Computed values

Compound; Space group; System; Method; Remark; Result; experimental value
Cd2SSe; P-4m2; P substituting for S, under +3% of biaxial strain in the (001) plane, 1 in 8; PBEsol; doubtful; substitution energy 2.2 eV; -
ordered Cs0.5Rb1.5LiInCl6; R3m, no. 160; -; SevenNet-0 (machine-learned potential); -; volume 28 Å³ per atom; -
ordered Mg0.25Cd0.25Zn0.5S(11-20) slab; P3m1, no. 156; 9.8 Å thin film; PBE; doubtful: it includes the strain energy of another functional's geometry; surface energy 0.4 J/m²; -
KNdO2(11-20) slab; R-3m, no. 166; 7.2 Å thin film; PBE; -; "mean distance to the nearest neighbour 2.348 Å; distance between the film's outermost nuclei 5.693 Å; shortest distance between two atoms 2.201 Å"; -
Au2CuSn3; P-31m, no. 162; Ga_Au (site 1 of 3), 12.5% Ga-doped; revPBE+D3(BJ); -; density of states within about 0.4 eV of the Fermi level 0.360 states/eV per atom; -
MgCd2ZnTe4; Cm; (010) surface, 11.5 Å film; PET-OMat-S (machine-learned potential); -; surface energy 0.2 J/m²; -
Al3CuRu; I4mm, no. 107; Pb_Al (next to 2 Al, 4 Cu and 4 Ru), 1 in every 15 substituted; PET-OMat-S (machine-learned potential); -; substitution energy 2.7 eV; -
Al2Ta3W3; R32, no. 155; Si_Al, 12.5% Si-doped; PBEsol; -; "lattice constant a 7.137 Å; lattice constant c 8.720 Å; mean distance from the doped site to its 12 nearest neighbours 2.798 Å; change in volume per atom -0.524 %"; -
O5S3W4; Cm, no. 8; isolated sheet, 1L; PBE+D3(BJ); -; hole mass (harmonic mean over directions) 1.179 m_e; -
ordered Cd0.4Hg0.2Zn0.4Te; Cm, no. 8; -; MACE-MPA-0 (machine-learned potential); -; formation energy -0.4 eV per atom; -
Ag3Al2Ni3; Pmm2, no. 25; -; PW91; -; density of states within about 0.4 eV of the Fermi level 0.587 states/eV per atom; -
As2In3Sb; I-4m2, no. 119; -; r²SCAN; -; formation energy -0.3 eV per atom; -
ordered Ba0.5Sr0.5HfO3; Fm-3m, no. 225; -; HSE06@PBE; -; theoretical band gap 5.5 eV; -
MoNiP2; P6_3/mmc, no. 194; W_Mo, 1 in every 8 substituted; r²SCAN; -; density of states within about 0.4 eV of the Fermi level 0.298 states/eV per atom; -
Ca2SiCO6; R32; -; PBEsol+D3; -; "transverse speed of sound in a polycrystal 3.270 km/s; elastic Debye temperature 467.5 K"; -
P2RuW; Pmn2_1, no. 31; Zr_W, 25% Zr-doped; PBEsol; -; density of states within about 0.4 eV of the Fermi level 0.585 states/eV per atom; -
CrN4Ti3; P4/mmm, no. 123; neutral Cr_Ti (site 2 of 2), simulation box of 32 atoms; r²SCAN; -; "mean outward shift of the defect site's first shell of neighbours -0.017 Å; largest shift of a host atom 0.026 Å"; -
ordered CdS0.6Se0.4; Cm, no. 8; neutral V_Se (site 2 of 2), 30-atom supercell, referenced to the pure elements; PET-OMat-S+D3(BJ) (machine-learned potential); -; formation energy 2.6 eV; -
zirconium monosulfide(10-10) slab; P6_3/mmc, no. 194; 11.6 Å thin film; WC; doubtful: it includes the strain energy of another functional's geometry; surface energy 1.3 J/m²; -
Ga4TeSe3; P3m1; As substituting for Se (site 2 of 3), 8.33% As; PBE+D3(BJ); doubtful: the moment doesn't fit the electron count, so bands are partly filled on this k-mesh; "net spin moment of the cell 0.777 μB; largest spin moment on one atom 0.061 μB"; -
INi2P(100) slab; Pmn2_1, no. 31; 3.5 Å thin film; r²SCAN+rVV10; -; density of states within about 0.2 eV of the Fermi level 0.589 states/eV per atom; -
ordered W0.25Mo0.75S1.5Se0.5; Pmm2, no. 25; Br_Se, 1 in every 4 substituted; LDA; doubtful; "net spin moment of the cell 0.001 μB; largest spin moment on one atom 0.000 μB"; -
platinum digermanide; -; thin (100)-oriented layer, ca. 12 Å thick, outermost germanium exchanged for copper; rev-vdW-DF2; -; work function 4.5 eV; -
Ba2O6RuTi; P4/mmm, no. 123; H_O (next to 1 Ru and 1 Ti), 8.33% H-doped; PBEsol; -; "lattice constant a 3.970 Å; lattice constant c 8.012 Å; mean distance from the doped site to its 2 nearest neighbours 2.094 Å; change in volume per atom 1.230 %"; -
HfTi3O8; Cm; Bi substituting for Ti (site 1 of 3), 1 in 9; vdW-DF; doubtful: it includes the strain energy of another functional's geometry; substitution energy 8.0 eV; -
ordered Sc0.5In0.5N(11-20) slab; P3m1, no. 156; 8.9 Å thin film; PBE; -; ionization potential 4.6 eV; -
Pt2Mo-type VNi2; Immm; -; PBEsol; -; "density of states within about 0.2 eV of the Fermi level 0.808 states/eV per atom; mean Fermi velocity 3.650 10⁵ m/s"; -
hafnium silicon selenide(100) slab; P4/nmm, no. 129; 3.6 Å thin film; CHGNet 0.3.0+D3(BJ) (machine-learned potential); -; surface energy 1.4 J/m²; -
ordered Cd0.8Hg0.2Te(11-20) slab; R3m, no. 160; 9.2 Å thin film; PW91; -; electron affinity 3.7 eV; -
Cd2HgS2Te; P3m1, no. 156; -; Stillinger-Weber (force field); -; "elastic constant C44 24.93 GPa; Poisson's ratio (Hill average) 0.289; longitudinal speed of sound in a polycrystal 3.759 km/s; transverse speed of sound in a polycrystal 2.047 km/s; elastic Debye temperature 225.3 K"; -
Pt2GeSi; Pmn21; -; PBEsol; -; theoretical band gap 0.0 eV; -
4H-lead(II) iodide; -; isolated sheet, N = 2 layers; HSE06@PBE; -; theoretical smallest direct gap 3.124 eV; PbI2 (P63mc): optical gap = 2.58 eV (nanostructure, 3 layers, 3 nm, 4 K, exciton photoluminescence peak wavelength)